Calculated properties

Measurements on SrBi2O6 (P-31m) at ambient pressure find a volume of 15.77 Å³/atom (diffraction). At the MS-PBEl level, SrBi2O6 (P-31m) (at 2.5 GPa) shows a cell volume per atom of 16.2 Å³ per atom.

At the DFT-PBEsol level, AlNTa (#129) shows a cell volume per atom of 13.0 Å³ per atom.

According to DFT-r2SCAN, FeMnNi3 (#44) (remark: doubtful: it relaxed to a cell whose proportions differ from the given one's by over 8%) has a cell volume per atom of 11.5 Å³ per atom.

According to DFT-PBEsol, CdSTe2Zn2 (#21) (under biaxial strain of +2% in the (001) plane) has a cell volume per atom of 24.4 Å³ per atom.

According to DFT-r2SCAN, PSb2Sr3 (#189) has a cell volume per atom of 34.5 Å³ per atom.

At the PBE0 level, yttrium titanium tantalate (YTiTaO6) (#163) shows a cell volume per atom of 12.4 Å³ per atom.

According to PET-OMat-S (machine-learned potential), AgCu5Ni2 (#12) (under biaxial strain of -1% in the (010) plane) has a cell volume per atom of 12.1 Å³ per atom.

When CO2 (Pa-3) is measured, the volume is 14.82 Å³/atom (150 K, diffraction). At the DFT (LDA) level, carbon dioxide (CO2) (#15) shows a cell volume per atom of 13.0 Å³ per atom.

At the PET-MAD-S 1.6 (machine-learned potential) level, HfIn6Zr (#107) shows a cell volume per atom of 22.1 Å³ per atom.

At the PET-OMat-S (machine-learned potential) level, TiCu2Ga5 (I4/mmm) shows a cell volume per atom of 14.8 Å³ per atom.

At the DFT-PBEsol level, Mn5Co6Ge (Immm) (-1% uniaxial strain along [001]) shows a cell volume per atom of 11.1 Å³ per atom.

At the PET-OMat-S (machine-learned potential) level, CoCuTi4 (#123) (under biaxial strain of -0.5% in the (110) plane) shows a cell volume per atom of 14.8 Å³ per atom.

At the HISS level, Al5Co4Ta (#123) (under biaxial strain of -0.5% in the (001) plane) shows a cell volume per atom of 11.9 Å³ per atom.

According to rev-vdW-DF2, AsBi2Se2 (#12) (at 6 GPa) has a cell volume per atom of 24.8 Å³ per atom.

Experimentally, unstrained Nb2O5 (C2/c) has a volume of 11.91 Å³/atom (diffraction). According to r2SCAN+rVV10, N-niobium pentoxide (#12) (under biaxial strain of -1.5% in the (100) plane) has a cell volume per atom of 13.8 Å³ per atom.

In experiments on unstrained Si (Ia-3), the volume is 18.26 Å³/atom (diffraction). At the PET-OMAD-S (machine-learned potential) level, silicon-III (under uniaxial strain of -1.5% in the [110] direction) shows a cell volume per atom of 17.8 Å³ per atom.